First-principles data

Stillinger-Weber (force field) gives Zn3SSeTe (P3m1) a bulk modulus of 91 GPa.
PBE gives NbMo2 (Fmmm) a bulk modulus of 230 GPa.
MACE-MPA-0 (machine-learned potential) predicts that TaNb3N4O4 (Cm) has a bulk modulus of 192 GPa.
In experiments on LaFeO3 (Pnma), the bulk modulus is 170 GPa (powder, 290 K, high-pressure neutron diffraction to 5.5 GPa). r2SCAN predicts that the lanthanum iron oxide LaFeO3 (Pm-3m) (remark: doubtful) has a bulk modulus of 151 GPa.
PBE gives the Ta-Nb compound TaNb3 (Fm-3m) a bulk modulus of 176 GPa.
rev-vdW-DF2 gives Fe2AsI (P4mm) a bulk modulus of 44 GPa.
MACE-MPA-0 (machine-learned potential) predicts that In2Ga2SbP3 (Cmm2) has a bulk modulus of 62 GPa.
PET-OMat-S (machine-learned potential) predicts that the La-Co-Ni-Zn compound La2CoNi7Zn2 (P-6m2) has a bulk modulus of 122 GPa.
PET-OMat-S (machine-learned potential) gives the Fe-Co-Ni compound Fe2Co3Ni3 (Pmmm) a bulk modulus of 179 GPa.
SevenNet-l3i5 (machine-learned potential) gives In2Ga4AsP5 (Cm) a bulk modulus of 62 GPa.
PBEsol gives the tin lead sulfide Sn3PbS4 (Pm-3m) a bulk modulus of 62 GPa.
As measured, ZnSiO3 (R-3) has a bulk modulus of 216 GPa (powder, static compression to 12 GPa). rigid-ion Morse (force field) gives ilmenite-type ZnSiO3 (R-3) a bulk modulus of 199 GPa.
PET-OMat-S (machine-learned potential) gives Y2Sc2InN5 (I4/mmm) a bulk modulus of 163 GPa.
SevenNet-l3i5 (machine-learned potential) predicts that the magnesium aluminum oxide Mg3Al2O6 (R3m) has a bulk modulus of 155 GPa.
PBE+D3(BJ) gives HfPtSSe3 (Pm) a bulk modulus of 33 GPa.
SevenNet-l3i5 (machine-learned potential) gives BaMnCoAs2 (I-4m2) a bulk modulus of 49 GPa.